First-principles data

Compound & Symmetry & Case & measured & Theory & Remark & Result \\
\hline
Mo3RuCN & C2, #5 & - & - & PBEsol & - & density of states within about 0.4 eV of the Fermi level 0.644 states/eV per atom \\
ordered Mg0.75Zn0.25S & P-43m, #215 & - & - & HSE06 & - & computed band gap 4.11 eV \\
PtSSe & P-3m1, #164 & - & - & rVV10 & - & density of states within about 0.2 eV of the Fermi level 0.123 states/eV per atom \\
Ta2Mo2GeSi & P4mm, #99 & - & - & LAK & - & density of states within about 0.2 eV of the Fermi level 0.655 states/eV per atom \\
YGe2NbO8 & I-4, #82 & in the ScGe2NbO8 lattice & - & CAM-B3LYP & - & computed band gap 7.89 eV \\
Ca2LiO2Br & R-3m, #166 & - & - & r²SCAN & - & formation energy -2.60 eV/atom \\
rhombohedral Bi2Te3 & R-3m & +1.5% uniaxial strain along [11-20] & unstrained Bi2Te3 (R-3m): highest zone-centre phonon 132.1 cm⁻¹ (Raman) & r²SCAN+D3(BJ) & without LO-TO splitting & highest zone-center phonon frequency 144 cm-1 \\
GeSO & Cm, #8 & - & - & rVV10 & - & volume 16.1 Å³/atom \\